compound; space group; functional; remark; E_form [eV atom⁻¹]; measured
BaSnS2; P21/c; DFT-PBEsol; doubtful: it includes the strain energy of another functional's geometry; -1.33; -
Sb2STe2; R3m; PET-OMAD-S+D3(BJ) (machine-learned potential); -; -0.17; -
SnSSe; Cm; PBEsol+D3(BJ); -; -0.52; -
chalcopyrite CuInS2; I-42d; DFT-PBE; -; -0.50; formation enthalpy -221.7 kJ/mol, or -0.5744 eV/atom
Pd2GeSi; Pmn21; DFT-PBEsol; doubtful: it includes the strain energy of another functional's geometry; -0.55; -
NaLiBa2Ca4N2; Amm2; DFT-PBEsol; -; -0.42; -
Ti4CoIrNi2Si4; Pm; MACE-MPA-0 (machine-learned potential); -; -0.88; -
HfTaB4; Immm; DFT-PBE; doubtful: it includes the strain energy of another functional's geometry; -0.83; -